Calculated properties

We ran PET-OMat-S (machine-learned potential) on orthorhombic WRuCoPt in Pmmm, #47 (remark: without LO-TO splitting) and found that its highest optical phonon frequency at Γ is 212 1/cm. When tetragonal SrZn2P4 in I4/mmm, #139 is calculated with DFT-PBEsol, the E_f is -0.28 eV per atom. When tetragonal Zr2AgCu in P4/mmm, #123 is calculated with DFT-PBEsol (remark: without LO-TO splitting), the highest optical phonon frequency at Γ is 192 1/cm. When tetragonal Cs2GeF2Cl4 in I4/mmm, #139 (+2% isotropic strain within the (001) plane) is calculated with DFT (LDA), the volume per atom is 25.7 A^3/atom. We ran MS-PBEl on rhombohedral CaY2TiO6 in R3, #146 and found that its E_f is -3.30 eV per atom. We ran SCAN on cubic HfAuZn2 in F-43m, #216 and found that its E_f is -0.39 eV per atom. We ran AM05 on tetragonal InTiGa2 in P4/mmm, #123 and found that its E_f is -0.23 eV per atom. When rhombohedral InAl3N4 in R3m, #160 is calculated with DFT-r2SCAN (remark: doubtful), the lattice thermal conductivity κL along c at 300 K is 28.37 W/m·K. When orthorhombic SrCaMg4Zn2Sn2 in Amm2, #38 is calculated with HSE12, the volume per atom is 25.5 A^3/atom. We ran DFT-HSE06 on C15 LaIr2 (lattice parameters set to NdIr2 values) and found that its mean density of states in a window of roughly ±0.2 eV centred on EF is 0.278 states/eV per atom. When cubic Ru3Ga in Fm-3m, #225 is calculated with DFT-PBEsol (remark: without LO-TO splitting), the highest optical phonon frequency at Γ is 213 1/cm. When trigonal ScKTe2 in P-3m1, #164 is calculated with vdW-DF2, the me* is 0.94 mₑ. We ran DFT-HSE06 on tetragonal Hf2NbIn in P4/mmm, #123 and found that its mean density of states in a window of roughly ±0.2 eV centred on EF is 0.653 states/eV per atom. We ran OFR2 on tetragonal NaPVO4 in I-4, #82 and found that its theoretical Eg is 0.00 eV. We ran DFT (LDA) on rhombohedral ScZn3AlO6 in R3m, #160 and found that its me* is 0.33 mₑ. We ran HISS+SOC on monoclinic HfZrCo2Cd in C2, #5 and found that its volume per atom is 16.7 A^3/atom. Measurements on unstrained Cu2MnSnSe4 (stannite, I-42m) find a = 5.744, c = 11.423 Å (300 K). Measurements on unstrained Cu2MnSnSe4 (tetragonal, I-42m) find a density of 5.43 g/cm³ (X-ray density). We ran DFT-r2SCAN on stannite Cu2MnSnSe4 (+2% isotropic strain within the (001) plane) and found that its unit cell dimension a is 5.879 Å, its c-axis length is 11.11 Å, its ρ_calc is 5.332 g/cm3, its average nearest-neighbor distance ⟨dNN⟩ is 2.466 Å, its minimum first-shell distance around Cu is 2.430 Å and its first-shell Cu bond distance (max.) is 2.430 Å. When tetragonal Mn2Al in I4/mcm, #140 is calculated with DFT-r2SCAN (remark: not the ground state; doubtful), the mean density of states in a window of roughly ±0.2 eV centred on EF is 1.088 states/eV per atom. When orthorhombic Cs3RbBr4 in Cmmm, #65 (+3% [001] uniaxial strain, lateral dimensions fixed) is calculated with DFT-PBEsol (remark: without LO-TO splitting), the highest optical phonon frequency at Γ is 84 1/cm. When AsVO4 in I41/amd is calculated with DFT-PBEsol, the volume per atom is 11.8 A^3/atom. When orthorhombic GaAl4PAs4 in Imm2, #44 (at 1.5 GPa) is calculated with DFT-PBEsol, the volume per atom is 21.9 A^3/atom. We ran DFT-PBEsol on rhombohedral InGa5Al2As8 in R3m, #160 and found that its VRH shear modulus G is 39.19 GPa, its Young's modulus E in the Hill approximation is 98.51 GPa, its elastic stiffness c11 is 126.2 GPa, its elastic stiffness c12 is 40.99 GPa, its elastic stiffness c13 is 34.09 GPa and its elastic stiffness c33 is 137.3 GPa. When monoclinic Al8P3As4Sb in Pm, #6 is calculated with GW (G₀W₀@r2SCAN), the theoretical Eg is 1.51 eV. Experimentally, unstrained SiC (F-43m) has a volume of 10.35 Å³/atom (diffraction). We ran DFT-PBEsol on 3C-SiC in F-43m (+1% biaxial strain in the (110) plane) and found that its volume per atom is 10.5 A^3/atom. We ran r2SCAN+rVV10 on orthorhombic In4AlP4Sb in Imm2, #44 (-0.75% strain applied along the [010] axis) and found that its theoretical Eg is 0.68 eV. We ran HISS on Pb2SnSe2Te in P-3m1 (+1.5% biaxial strain in the (10-10) plane) and found that its volume per atom is 30.6 A^3/atom. We ran DFT (LDA) on Sc2MnRu2Sn in P-3m1 and found that its magnetization M is 0.45 Bohr magnetons per atom. When InGaBP3 in P3m1 (-1% uniaxial strain along [0001]) is calculated with WC, the theoretical direct band gap is 0.179 eV. We ran SevenNet-l3i5 (machine-learned potential) on Y2Pt6B in Fm-3m and found that its E_f is -0.99 eV per atom. We ran PET-OMat-S (machine-learned potential) on orthorhombic CuSbTe in Pmn21, #31 and found that its volume per atom is 24.3 A^3/atom. We ran DFT-HSE06 on hexagonal SrAuGe in P-6m2, #187 and found that its minimum optical phonon frequency ω_min at the Γ point (imaginary modes negative) is 96.57 1/cm. When CaAgSb in P63mc is calculated with DFT (LDA), the E_f is -0.76 eV per atom.